Computed values

We ran r2SCAN+rVV10 on thortveitite-type manganese pyroarsenate(110) surface (5.2 Å film) (remark: not the ground state; doubtful: the result may have an error that comes from the set-up or the analysis) and found that its largest single-site spin moment (m$_{max}$) is 4.291 Bohr magnetons.

We ran mTASK on LiNi$_{2}$IO$_{6}$ in R3, No. 146 and found that its largest single-site spin moment (m$_{max}$) is 1.666 Bohr magnetons.

When Cu2MnSiS4 in I-42m is calculated with r2SCAN+rVV10, the largest single-site spin moment (m$_{max}$) is 4.314 Bohr magnetons. In the lab, Cu2MnSiS4 (Pmn21) shows an ordered moment of 4.1 μB (for Mn, give or take 0.1, at 2 K, by neutron diffraction, on a powder).

When Fe substituting for Se in β-gallium selenide in P6$_{3}$/mmc, No. 194 (1 in 16) is calculated with rVV10, the largest single-site spin moment (m$_{max}$) is 2.418 Bohr magnetons.

When ZnVO$_{3}$(010) surface in Cmcm, No. 63 (20.3 Å film) is calculated with HSEsol, the largest single-site spin moment (m$_{max}$) is 0.787 Bohr magnetons.

When a thin (100)-oriented layer of Ca$_{2}$CuFeO$_{3}$S (about 8 Å thick, with Al for the outermost Fe) is calculated with HSE12s, the largest single-site spin moment (m$_{max}$) is 4.127 Bohr magnetons.

We ran r2SCAN on La$_{2}$FeAlO$_{6}$ in I4/m, No. 87 (remark: not the ground state) and found that its largest single-site spin moment (m$_{max}$) is 4.037 Bohr magnetons.

We ran HSE12s on a 2D form of PuOI in P4/nmm, No. 129 (1 layer) and found that its largest single-site spin moment (m$_{max}$) is 4.966 Bohr magnetons.

When Cu$_{2}$Ge$_{3}$O$_{8}$ in C2/m, No. 12 is calculated with LDA (remark: not the ground state), the largest single-site spin moment (m$_{max}$) is 0.611 Bohr magnetons.

When Si substituting for Al in Sr$_{2}$FeAlO$_{6}$ in P4/mmm, No. 123 (1 in 4) is calculated with HSE06, the largest single-site spin moment (m$_{max}$) is 3.232 Bohr magnetons.

We ran HSE06 on Ti$_{2}$VO$_{6}$ in Pnnm, No. 58 and found that its largest single-site spin moment (m$_{max}$) is 0.816 Bohr magnetons.

When the (001) surface of IrIn2O6 in P42/mnm (4.9 Å film) is calculated with HSE06, the largest single-site spin moment (m$_{max}$) is 1.339 Bohr magnetons.

When Rh substituting for Ta in LaTaO4 in Cmc21 (1 in 4) is calculated with PBEsol (remark: doubtful), the largest single-site spin moment (m$_{max}$) is 0.774 Bohr magnetons.

When LiFeAl$_{2}$O$_{6}$(010) surface in C2/m, No. 12 (8.4 Å film) is calculated with HSE06 (remark: not the ground state), the largest single-site spin moment (m$_{max}$) is 2.829 Bohr magnetons.

When a neutral P vacancy (site 6 of 6) in InGaAl4P6 in P3m1 (36-atom cell) is calculated with r2SCAN, the largest single-site spin moment (m$_{max}$) is 0.101 Bohr magnetons.

We ran r2SCAN+rVV10 on Cs$_{2}$CuMnCl$_{6}$(100) surface in I4/mmm, No. 139 (10.8 Å film) and found that its largest single-site spin moment (m$_{max}$) is 4.269 Bohr magnetons.